Calculated properties

Q: What does rev-vdW-DF2 give for PbO2 in Fm-3m?
A: The atomic volume is 12.9 Å^3/atom.
In the lab, PbO2 (P42/mnm) shows a volume of 13.87 Å³/atom (diffraction).

Task: estimate the PET-OMat-S (machine-learned potential) result for Co1 Ni1 Zr4 in I422.
Answer: atomic volume 18.4 Å^3/atom

Task: estimate the r2SCAN+rVV10 result for C6 Si3 Ti2 V1 in P3m1.
Answer: power reflection coefficient at 589 nm 36.19 %, refractive index at 589 nm 3.848, imaginary refractive index (589 nm) 0.787, refractive index at 193 nm 1.781 and imaginary refractive index (193 nm) 1.817

Q: What does PBEsol give for Cu1 Fe1 Ga2 Ir2 Ti2 in P-4m2?
A: The atomic volume is 13.6 Å^3/atom.

Q: What does PBEsol give for titanium nickel stannide in F-43m (on the lattice of ZrNiSn)?
A: The computed VBM–CBM gap is 0.40 eV.

Q: What does HSE12s give for Cl2 F1 La1 in P63/mmc (-0.8% biaxial strain in the (0001) plane)?
A: The computed direct gap E_g,dir is 6.145 eV.

Task: estimate the rSCAN result for Ba2 O1 Te1 in P4/nmm (-3% biaxial strain in the (001) plane, other dimensions held).
Answer: absorption edge at α = 10 μm⁻¹ 3.192 eV, power reflection coefficient at 589 nm 18.73 %, refractive index at 589 nm 2.526, imaginary refractive index (589 nm) 0.011, refractive index at 193 nm 2.144 and imaginary refractive index (193 nm) 1.657

Task: estimate the PBEsol result for Cu1 Rh8 in I4/mmm (+4.5% shear strain between [001] and [100]).
Answer: computed VBM–CBM gap 0.00 eV